CNNbTa [P3m1], (10-10)-plane biaxial strain: -3.6% / DFT-PBEsol / lowest optical phonon at the zone centre (negative if imaginary): 101.0 cm⁻¹
CoTi [Pm-3m] / WC (remark: doubtful) / magnetic moment: 0.32 μB per atom
AlGaN2 [Cm], (001)-plane biaxial strain: -1% / DFT-PBE / electron effective mass: 0.24 electron masses
SiGe [I-4m2], -2.4% biaxial strain in the (001) plane / DFT-PBEsol / strain normal to the (001) plane: 1.849 %
C3Hf2Ta [P-3m1] / DFT-PBEsol / resistivity times mean free path, ρλ (in the basal plane): 13.39 10⁻¹⁶ Ω m² / resistivity times mean free path, ρλ (along c): 13.72 10⁻¹⁶ Ω m² / Poisson's ratio (Hill average): 0.200 / longitudinal speed of sound in a polycrystal: 6.496 km/s / transverse speed of sound in a polycrystal: 3.979 km/s / elastic Debye temperature: 575.3 K
Co2NiPd [P21/m] / DFT-PBEsol / volume: 11.6 Å³ per atom
PbO-type FeTe / MACE-MPA-0 (machine-learned potential) (remark: doubtful: it includes the strain energy of another functional's geometry) / energy relative to the P63/mmc structure: -103.0 meV/atom
rock-salt LaS / DFT-PBE / elastic constant C44: 23.99 GPa / Poisson's ratio (Hill average): 0.284 / longitudinal speed of sound in a polycrystal: 4.920 km/s / transverse speed of sound in a polycrystal: 2.701 km/s / elastic Debye temperature: 304.9 K; vs measured: Debye temperature = 276 K (calorimetric, low-temperature specific heat)
HfTiO4 [P-4m2], on the lattice of HfSnO4 / mBJ / theoretical band gap: 3.05 eV; vs measured: HfTiO4 (orthorhombic, Pbcn): optical gap = 3.42 eV (film, annealed, indirect allowed transition, XPS Hf:Ti 0.38:0.62, optical absorption)
PtPdGe2 [Pmn21], +1% uniaxial strain along [100] / DFT-PBE / volume: 16.8 Å³ per atom
Ge5Si3Sn2 [R3m] / DFT-PBEsol / volume: 24.0 Å³ per atom
GeHf2Si2Zr [Cmmm], under an applied pressure of 15 GPa / DFT-r2SCAN / density of states within about 0.2 eV of the Fermi level: 0.371 states/eV per atom
AlBN2 [P3m1] / PBE+D2 / hole mass (harmonic mean over directions): 0.946 m_e
WMoN2 [Pmm2] / DFT-PBE / bulk modulus: 355 GPa
AlInN4Sc2 [R-3m], uniaxially strained by -2% along [0001] / DFT-PBEsol (remark: without LO-TO splitting) / highest zone-center phonon: 679 cm⁻¹
Cl4MnNa2 [Pbam], non-spin-polarized / RPBE / volume: 22.6 Å³ per atom; vs measured: Cl4MnNa2 (Pbam): volume = 22.66 Å³/atom (diffraction)